First-principles data

rhombohedral Co2Fe5Pt (space group R3m, rhombohedral), fixed Fe5Co2Ni cell by HSE06 => net spin moment 2.4 μB per atom
tetragonal CaMnO2 (space group P4/mmm, tetragonal) by optB88-vdW (remark: not the ground state) => net spin moment 0.9 μB per atom
XA-type CoFe2Si, under biaxial strain of +3% in the (001) plane by vdW-DF2 => net spin moment 1.2 μB per atom; vs experimental value: unstrained CoFe2Si (F-43m): saturation moment per atom 1.22 μB (polycrystal, 5 K, SQUID magnetometry at 5 T)
tetragonal EuGe3Ni (space group I4mm, tetragonal) by rSCAN => net spin moment 1.4 μB per atom; vs experimental value: saturation moment per atom 1.4 μB (BaNiSn3-type tetragonal, single crystal, in a saturating field, 1.8 K, single-crystal magnetisation)
ZrVPt2Se8 (space group P2/m) by HSE06 => net spin moment 0.1 μB per atom
tetragonal MnPd (space group P4/mmm, tetragonal), pressurized to 12 GPa by OFR2 (remark: not the ground state) => net spin moment 2.2 μB per atom
Mn2Co5Pt (space group P4mm), +3% biaxial strain in the (110) plane by TM => net spin moment 2.0 μB per atom
orthorhombic CdMnPdTi (space group Pmmm, orthorhombic), under biaxial strain of -0.75% in the (010) plane by r²SCAN (remark: doubtful) => net spin moment 0.4 μB per atom